Simulation summary

At the PBE0 level, Lu$_2$CaO$_4$ [Cmcm] shows a net magnetization of 0.00 μB/atom.
At the r2SCAN level, LuNd$_3$ [Pm-3m] shows a crystal density of 7.48 g/cc, a decomposition energy ΔE$_d$ (compound minus competing phases) of 29 meV atom⁻¹ and a total density of states (TDOS) at E$_F$ of 1.28 per eV per atom.
According to r2SCAN, CaF2 [Fm-3m] has a calculated min. direct gap of 8.29 eV. As measured, it has a smallest direct gap of 12.1 eV (far-UV reflectance).
At the r2SCAN level, Rb$_3$TaO$_8$ [I-42m] shows a volume per atom of 16.7 Å3/atom. Experiment gives Rb3TaO8 (I-42m) a volume of 16.76 Å³/atom (diffraction).
According to HSE06, GaK$_3$F$_6$ [Fm-3m] has a calculated min. direct gap of 8.41 eV.
At the the bands' velocities (r²SCAN, with PBEsol's spin-orbit correction) level, NbTaC$_2$ [R-3m] (spin-orbit: if heavy) shows an ω$_p$ (r2SCAN + SOC correction, if any) of 7.24 eV.
At the r2SCAN level, Cr23C6 [Fm-3m] shows an incompressibility of 74 GPa.
At the r2SCAN level, double perovskite PtNiLa$_2$O$_6$ (011) shows a VBM depth below vacuum of 4.27 eV.
According to r2SCAN, InLuO$_3$ [R-3] has an elastic shear modulus of 69 GPa and a tensile modulus of 182 GPa.
According to r²SCAN+rVV10 with independent particles and HSE06's gap, at long wavelengths, HfGeO4 [I41/a] (gap: HSE06, wavelength: 589, thickness: 500) has an index of refraction n(λ → ∞) at the independent-particle level of 2.00 and a static birefringence Δn (IPA) of 0.047.
According to r2SCAN, ReV$_3$ [Fm-3m] has a calculated band gap E$_g$ of 0.00 eV. As measured, ReV3 (A15, Pm-3n) has a band gap of 0 eV (a metal, no gap).
At the r²SCAN+rVV10 level, Sn$_2$Mg$_2$As$_3$P [C2] shows a crystal density of 4.21 g/cc, a decomposition energy ΔE$_d$ (compound minus competing phases) of 2 meV atom⁻¹ and an E$_{coh}$ of 3.31 eV atom⁻¹.
At the r²SCAN+U+rVV10 level, FeBrCl$_2$ [C2/c] shows a highest zone-centre vibrational wavenumber excluding the longitudinal-optical (LO) shift of 336 1/cm, a relative contribution of the strongest band to the total infrared intensity of 40 %, an integrated intensity of the strongest infrared band of 344 km/mol per formula unit and a total IR intensity per unit volume of 8.02 km/mol per Å³.
According to r²SCAN, from the optical spectrum, MnB4 [Pnnm] has a plasma frequency of the conduction electrons of 2.48 eV.
According to DD-r²SCANH with spin-orbit coupling, ScTe$_5$ [P-1] has a calculated band gap E$_g$ of 0.66 eV.
At the r2SCAN level, FeWB (210) [Pnma] shows a specific surface energy of 3.10 J/m².
According to r²SCAN+rVV10, Ga$_2$S$_5$ (11-1) [C2/m] (remark: perhaps lowered by a distortion) has a specific surface energy of 0.23 J/m².
At the r2SCAN level, OsCaSi$_2$ [P2$_1$/m] shows a net magnetization of 0.00 μB/atom.
At the r2SCAN level, ZrY$_2$N$_3$ [C2/m] (spin-orbit: if heavy) shows a logarithmic moment ω$_{log}$ of the Eliashberg spectral function at the r2SCAN level, after any spin-orbit correction of 38.2 meV, a clean-limit London penetration depth (r2SCAN, with any spin-orbit correction) of 45 nm, a r2SCAN superconducting coherence length in the clean limit, including any spin-orbit correction of 1791 nm and a λ⟨ω²⟩ (r2SCAN, with any SOC correction) of 753 meV².
According to r²SCAN, of the electrons alone, at long wavelengths, ZnYCsTe$_3$ [Cmcm] has a birefringence of 0.408 and an index of refraction (n) of 2.463.
At the DD-RSH-CAM with spin-orbit coupling level, Zn$_2$CdMg$_2$Te$_5$ [I-4m2] shows a calculated DD-RSH-CAM E$_g$(min. direct) − E$_g$(fundamental) of 0.00 eV.
According to r2SCAN, Zr$_5$In$_2$N$_3$ [R-3m] has an ω$_{log}$ (r2SCAN) of 23.5 meV, a clean-limit London penetration depth (r2SCAN) of 86 nm, a coherence length ξ of the defect-free superconductor calculated with the r2SCAN functional of 213 nm, a relative width of the superconducting gap distribution on the Fermi surface (r2SCAN functional) of 78 % and a λ$_{ep}$⟨(ħω)²⟩ with the r²SCAN functional of 511 meV².
At the anisotropic Eliashberg theory in r²SCAN level, Al$_2$Nb$_3$ [P4/mbm] shows an anisotropic Eliashberg Tc with the r2SCAN functional (incl. SOC correction, if any) of 0.0 K.
According to an optimally tuned hybrid (PBE-based), MoIn$_2$O$_6$ [P4$_2$/mnm] has a short-range HFX fraction α$_{SR}$ (tuned) of 19.7 % and a spread of the Wannier function used for tuning of 1.15 Å².
At the PBEsol level, Hf$_4$CaN$_6$ [Cmcm] (temperature: 300, grain: 20) shows a lattice thermal conductivity κ$_l$ parallel to c at T = 300 K from Boltzmann transport calculations with the PBEsol functional of 6.64 W m-1 K-1.
At the r²SCAN+rVV10 level, Sn$_2$Hf [P6$_2$22] shows an elastic shear modulus of 66 GPa and a tensile modulus of 163 GPa.
According to Boltzmann equation in the hybrid HSE06, HfCuCsSe$_3$ [Cmcm] has a proportion of κ$_{lat}$ carried by interband phonon tunnelling at 300 K in HSE06 of 10.55 %, a ratio of κ$_L$ along the most conductive direction to that along the least conductive at 300 K (Boltzmann transport, HSE06) of 4.66, a HSE06-BTE phonon thermal conductivity at 300 K, minimised over all directions of 0.44 W m-1 K-1, a mean fractional phonon linewidth ⟨Γ/ω⟩ at T = 300 K from HSE06 of 3.9 % and a HSE06-BTE ⟨κ$_l$⟩ at 300 K of 1.37 W m-1 K-1.
According to r2SCAN, Si2BP [I-42d] has a volume per atom of 15.2 Å3/atom.
At the r2SCAN level, NiCo$_3$Si$_8$ [Pm-3m] shows a crystal density of 5.06 g/cc, a decomposition energy ΔE$_d$ (compound minus competing phases) of -10 meV atom⁻¹, an E$_{coh}$ of 5.10 eV atom⁻¹ and a total density of states (TDOS) at E$_F$ of 0.26 per eV per atom.
According to r²SCAN, of the electrons alone, at long wavelengths, SrTaF7 [P21/m] has an index of refraction (n) of 1.547 and a birefringence of 0.027.
At the HSE06 level, LuWO4 [P2/c] shows a maximum local moment m$_{max}$ of 0.37 μ_B, a magnetic polarization J of 0.00 T and an E(lowest non-FM order) − E(FM) of -7 meV per magnetic atom.
At the PBEsol, with HSE06's band energies level, In3AlO6 [R3] (carriers: holes) shows an acoustic-phonon contribution to the hole resistivity, to the nearest 5% of 10 % and a HSE06 valence-band density-of-states mass of 10.89 mₑ.